Calculated properties

In5GaN6 (space group P3m1, #156), +1% strain applied along the [0001] axis; DFT-PBE; mean transverse strain -0.252 %
Au3Mg (space group Pm-3m); SCAN; volume 16.7 Å³ per atom [experiment: Au3Mg (Cmcm): volume = 16.92 Å³/atom (diffraction)]
AuSbAsCl (space group R3m, #160); DFT-PBE; density of states within about 0.2 eV of the Fermi level 0.713 states/eV per atom; mean Fermi velocity 4.478 10⁵ m/s
Au3In2 (space group P-3m1, #164), -0.5% strain applied along the [11-20] axis; DFT-PBE; lattice constant a 4.708 Å; lattice constant c 5.762 Å; density 12.38 g/cm³; mean distance to the nearest neighbour 2.833 Å; shortest distance from In to its first shell of neighbours 2.811 Å; longest distance from In to its first shell of neighbours 3.419 Å [experiment: unstrained Au3In2 (P-3m1): a = 4.537, c = 5.659 Å (X-ray diffraction)]
Pd2Co7Sn3 (space group P3m1, #156); DFT-PBEsol; volume 13.4 Å³ per atom
HfSnS3Se (space group Cm, #8), under biaxial strain of +1% in the (001) plane; PBE+D3(BJ); volume 23.4 Å³ per atom
AuGaNI (space group R3m); r2SCAN+D3(BJ); volume 21.1 Å³ per atom
InGaSb2 (space group P3m1), -3% uniaxial strain along [0001]; PET-OMAD-S+D3(BJ) (machine-learned potential); volume 30.0 Å³ per atom